Simulation summary

crystal, symmetry, method, remark, longitudinal acoustic velocity (polycrystalline average) [km/s], "speed of sound (shear waves, polycrystal) [km/s]", Debye temperature (elastic) [K], expt.
intermetallic CrPdFe₃Ni, R3m, PBEsol, doubtful, 5.740, 3.287, 476.4, -
platinum aluminum boride Pt₆Al₂B, Fm3̄m, PET-MAD-S 1.6 (machine-learned potential), -, 4.128, 1.647, 228.1, -
CuAgHgI4, I-4, GFN1-xTB (tight binding), -, 2.072, 1.205, 121.0, -
ordered Mg₀.₅CdZn₀.₅SO, Pm, PBEsol, -, 4.813, 2.035, 262.8, -
Ti6PtAg, Pm-3, PBEsol, -, 5.453, 2.759, 366.6, -
intermetallic ZrTaRu₂, Fm3̄m, MACE-MPA-0 (machine-learned potential), -, 4.511, 1.788, 235.3, -
L12 Ti₃Al, -, r2SCAN, -, 7.087, 4.123, 534.9, "Ti3Al (P63/mmc): Debye temperature 495 K (polycrystal, calorimetric, specific heat)"
Cu2Ga2Se3S, C2, PBEsol, -, 4.681, 2.457, 298.3, -
intermetallic Co₂FeZn, P4/mmm, PBEsol, -, 5.803, 2.956, 441.9, -
ordered Mg₀.₂₅Cd₀.₇₅Se, P4̄3m, PET-OMAD-S (machine-learned potential), -, 3.650, 1.658, 184.0, -
B₃NP₂, Imm2, PBEsol, -, 12.09, 7.759, 1197, -
intermetallic ZrFeIrIn, F4̄3m, PET-OMat-S (machine-learned potential), -, 4.662, 2.493, 324.9, -
MgRuNiAl, F-43m, PET-OMat-S (machine-learned potential), -, 6.245, 3.525, 490.0, -
TaTi3CN, Imm2, PBEsol, -, 6.779, 3.811, 537.6, -
ordered Mg₀.₇₅Hg₀.₂₅Se, Pm3̄m, HSE06, -, 4.524, 2.541, 303.1, -
intermetallic MnIrPtAu, Pmmm, HSE06, not the ground state, 4.253, 2.193, 294.2, -
Sr2MnHgO2Se2, Cm, PBEsol, -, 3.820, 1.933, 231.8, -
Rb₂IBrF₂, Cmcm, HISS, -, 2.438, 1.195, 130.2, -
intermetallic ZrPd₂In, Fm3̄m, PET-OMAD-S (machine-learned potential), -, 4.367, 1.905, 247.1, "Debye temperature 221 K (polycrystal, calorimetric, T^3 term of low-temperature heat capacity in 5 kOe)"
ordered Y₂Se₂.₅S₀.₅, P1̄, PBEsol, -, 4.265, 2.462, 270.9, -
niobium platinum germanide NbPt₂Ge₃, Pm, PBEsol, -, 4.399, 2.207, 288.9, -
TiNb₃CN₃, Pm3̄m, SevenNet-l3i5 (machine-learned potential), -, 7.752, 3.792, 573.8, -
indium gallium aluminum antimonide InGa₃Al₂Sb₆, Cm, PBEsol, -, 4.126, 2.333, 249.4, -
ordered AlSb₀.₂₅As₀.₇₅, P2₁, PET-OMAD-S+D3(BJ) (machine-learned potential), -, 5.067, 2.820, 336.7, -